First-principles data

Cu2ZnSiSe4 (Pna21) by HSE -> volume 22 Å³/atom
(100) MnAl3As4 surface (P-43m) by r²SCAN -> surface energy 0.8 J/m2
(N2O)(SO2F2)2 (P1), (010) surface by r2SCAN+rVV10 -> surface energy 0.1 J/m2
(001) W2Tc2O13 surface (P-1) by band alignment in G0W0 (on r2SCAN's bands) -> ionisation energy by G0W0 9.67 eV, electron affinity by G0W0 at the most stable face 7.02 eV
Th3Sb2Te (Immm) by r²SCAN -> net moment 0.0 μB/atom
Cd2Zn2PS2Br (P2221) by r2SCANh -> calculated band gap 2.2 eV
Rh4Zr3Te4 (P-43m) by r²SCAN -> net moment 0.0 μB/atom
(21-34) Sc7AlO12 surface (R-3) by r²SCAN -> adsorption energy of whole H2 in r2SCAN -0.15 eV
wolframite-type indium orthotantalate by r²SCAN -> energy of formation -2.6 eV/atom
Al2SbAs (P3m1), H interstitial defect by the study of a defect (r2SCAN+rVV10, against HSE06's band edges) -> defect's formation energy in mid-gap, under the growth that favours it 1.68 eV
calcium monoaluminate (P21/m) by PBEsol ΔSCF, scaled to measurement -> estimated energy of Ce³⁺'s lowest 4f-5d absorption 3.41 eV
Hf3SnO8 (P2/c) by r²SCAN -> electronic permittivity 4.31, lowest optical vibration at Γ 94 cm⁻¹, highest vibration at Γ, with the longitudinal shift 780 cm⁻¹